{"formula": "Li2FeTe2", "sg": "No. 72", "case": "double counting: following, kelvin: 600", "xc": "PBEsol+DMFT at 600 K, paramagnetic", "paramagnetic bandgap E_g calculated with DMFT [eV]": 0.5, "largest long-time local moment (z component, paramagnetic DMFT) [μ_B]": 3.7, "largest equal-time local moment along one axis in DMFT [μ_B]": 3.76}
{"formula": "Zn3Fe3O8", "sg": "No. 12", "case": "double counting: following, kelvin: 600", "xc": "PBEsol+DMFT at 600 K, paramagnetic", "paramagnetic bandgap E_g calculated with DMFT [eV]": 1.0, "largest long-time local moment (z component, paramagnetic DMFT) [μ_B]": 4.7, "largest equal-time local moment along one axis in DMFT [μ_B]": 4.72}
{"formula": "Ca2MnO3", "sg": "No. 12", "case": "double counting: following, kelvin: 600", "xc": "PBEsol+DMFT at 600 K, paramagnetic", "paramagnetic bandgap E_g calculated with DMFT [eV]": 4.9, "largest long-time local moment (z component, paramagnetic DMFT) [μ_B]": 4.9, "largest equal-time local moment along one axis in DMFT [μ_B]": 4.88}
{"formula": "MnRuO3", "sg": "R-3", "case": "double counting: following, kelvin: 600", "xc": "PBEsol+DMFT at 600 K, paramagnetic", "paramagnetic bandgap E_g calculated with DMFT [eV]": 0.4, "largest long-time local moment (z component, paramagnetic DMFT) [μ_B]": 4.7, "largest equal-time local moment along one axis in DMFT [μ_B]": 4.77}
{"formula": "VPS3", "sg": "No. 12", "case": "double counting: following, kelvin: 600", "xc": "PBEsol+DMFT at 600 K, paramagnetic", "paramagnetic bandgap E_g calculated with DMFT [eV]": 1.5, "largest long-time local moment (z component, paramagnetic DMFT) [μ_B]": 2.9, "largest equal-time local moment along one axis in DMFT [μ_B]": 3.04}
{"formula": "FeO2", "sg": "No. 205", "case": "double counting: following, kelvin: 600", "xc": "PBEsol+DMFT at 600 K, paramagnetic", "paramagnetic bandgap E_g calculated with DMFT [eV]": 0.0, "largest long-time local moment (z component, paramagnetic DMFT) [μ_B]": 4.0, "largest equal-time local moment along one axis in DMFT [μ_B]": 4.16}
{"formula": "NiMo2O6", "sg": "P42/mnm", "case": "double counting: following, kelvin: 600", "xc": "PBEsol+DMFT at 600 K, paramagnetic", "paramagnetic bandgap E_g calculated with DMFT [eV]": 0.0, "largest long-time local moment (z component, paramagnetic DMFT) [μ_B]": 1.8, "largest equal-time local moment along one axis in DMFT [μ_B]": 1.88}
{"formula": "Mn5O9", "sg": "C2/m", "case": "double counting: following, kelvin: 600", "xc": "PBEsol+DMFT at 600 K, paramagnetic", "paramagnetic bandgap E_g calculated with DMFT [eV]": 0.7, "largest long-time local moment (z component, paramagnetic DMFT) [μ_B]": 3.8, "largest equal-time local moment along one axis in DMFT [μ_B]": 3.93}
{"formula": "cubic perovskite SrMnO3", "case": "double counting: following, kelvin: 600", "xc": "PBEsol+DMFT at 600 K, paramagnetic", "paramagnetic bandgap E_g calculated with DMFT [eV]": 1.5, "largest long-time local moment (z component, paramagnetic DMFT) [μ_B]": 2.9, "largest equal-time local moment along one axis in DMFT [μ_B]": 3.12, "observed": "SrMnO3 (4H hexagonal perovskite, P63/mmc): band gap = 2.5 eV (film, UV-Vis transmission)"}
{"formula": "BaMnTe2", "sg": "No. 129", "case": "double counting: following, kelvin: 600", "xc": "PBEsol+DMFT at 600 K, paramagnetic", "paramagnetic bandgap E_g calculated with DMFT [eV]": 0.0}
{"formula": "CrSbO4", "sg": "No. 109", "case": "double counting: following, kelvin: 600", "xc": "PBEsol+DMFT at 600 K, paramagnetic", "paramagnetic bandgap E_g calculated with DMFT [eV]": 1.9, "largest long-time local moment (z component, paramagnetic DMFT) [μ_B]": 2.9, "largest equal-time local moment along one axis in DMFT [μ_B]": 3.08}
{"formula": "Co2PtO6", "sg": "No. 162", "case": "double counting: following, kelvin: 600", "xc": "PBEsol+DMFT at 600 K, paramagnetic", "paramagnetic bandgap E_g calculated with DMFT [eV]": 0.0, "effective mass enhancement from dynamical mean-field theory": 1.8, "linear specific-heat coefficient γ (DMFT, per f.u.) [mJ/(mol K²)]": 33.3, "largest long-time local moment (z component, paramagnetic DMFT) [μ_B]": 0.6, "largest equal-time local moment along one axis in DMFT [μ_B]": 1.51}
{"formula": "Rb2MnCl5", "sg": "No. 36", "case": "double counting: following, kelvin: 600", "xc": "PBEsol+DMFT at 600 K, paramagnetic", "paramagnetic bandgap E_g calculated with DMFT [eV]": 1.0, "largest long-time local moment (z component, paramagnetic DMFT) [μ_B]": 4.0, "largest equal-time local moment along one axis in DMFT [μ_B]": 4.14}
{"formula": "MgMnCl4", "sg": "No. 13", "case": "double counting: following, kelvin: 600", "xc": "PBEsol+DMFT at 600 K, paramagnetic", "paramagnetic bandgap E_g calculated with DMFT [eV]": 5.4, "largest long-time local moment (z component, paramagnetic DMFT) [μ_B]": 4.9, "largest equal-time local moment along one axis in DMFT [μ_B]": 4.88}
{"formula": "Ba2CoPtO6", "sg": "No. 164", "case": "double counting: following, kelvin: 600", "xc": "PBEsol+DMFT at 600 K, paramagnetic", "paramagnetic bandgap E_g calculated with DMFT [eV]": 0.5, "largest long-time local moment (z component, paramagnetic DMFT) [μ_B]": 1.0, "largest equal-time local moment along one axis in DMFT [μ_B]": 1.55}
{"formula": "Rb2LiCrF6", "sg": "No. 225", "case": "double counting: following, kelvin: 600", "xc": "PBEsol+DMFT at 600 K, paramagnetic", "paramagnetic bandgap E_g calculated with DMFT [eV]": 5.0, "largest long-time local moment (z component, paramagnetic DMFT) [μ_B]": 2.9, "largest equal-time local moment along one axis in DMFT [μ_B]": 3.02}